First-principles data

Crystal	Method	Volume [Å³/atom]	experiment
rock-salt ZnS	r2SCAN	16.2	ZnS (P63mc): volume = 19.81 Å³/atom (diffraction)